{"formula": "SnWSe₄", "sg": "P6̄m2, No. 187", "xc": "DFT (r2SCAN)", "density of states within about 0.2 eV of the Fermi level [states/eV per atom]": 0.262}
{"formula": "VSiCSn", "sg": "Pmm2", "xc": "DFT (PBEsol)", "remark": "not the ground state; doubtful", "density of states within about 0.2 eV of the Fermi level [states/eV per atom]": 0.786, "mean Fermi velocity [10⁵ m/s]": 2.274}
{"formula": "NbTi₂N₃", "sg": "P3̄m1, No. 164", "case": "(0001)-plane biaxial strain: +2.4%, cell clamped out of plane", "xc": "DFT (PBE)", "density of states within about 0.2 eV of the Fermi level [states/eV per atom]": 0.510, "mean in-plane stress, positive in tension [GPa]": 13.71}
{"formula": "cobalt metal", "sg": "Im3̄m, No. 229", "xc": "DFT (LDA)", "density of states within about 0.2 eV of the Fermi level [states/eV per atom]": 1.540, "mean Fermi velocity [10⁵ m/s]": 2.977, "spin polarisation near the Fermi level [%]": -81.00, "largest spin moment on one atom [μB]": 1.699, "lab value": "Co (Im-3m): ordered moment = 1.7 μB (film, for Co)"}